Simulation summary

[HSE06 hybrid DFT] SrZnCdF6 (P312), -1% biaxial strain in the (0001) plane: calculated smallest direct gap = 6.754 eV, energy relative to the unstrained cell = 0.842 meV/atom, mean in-plane stress, positive in tension = -0.865 GPa
[SCAN+rVV10] Zr3Te (Pm-3n): volume = 21.7 Å³/atom
[mBEEF] HfGeO4 (I-4m2), on the lattice of HfSnO4: calculated smallest direct gap = 2.796 eV
[HLE16] LiCu3TiTe4 (P-43m): calculated band gap = 1.12 eV; vs experimental value: band gap = 1.34 eV (powder, diffuse reflectance)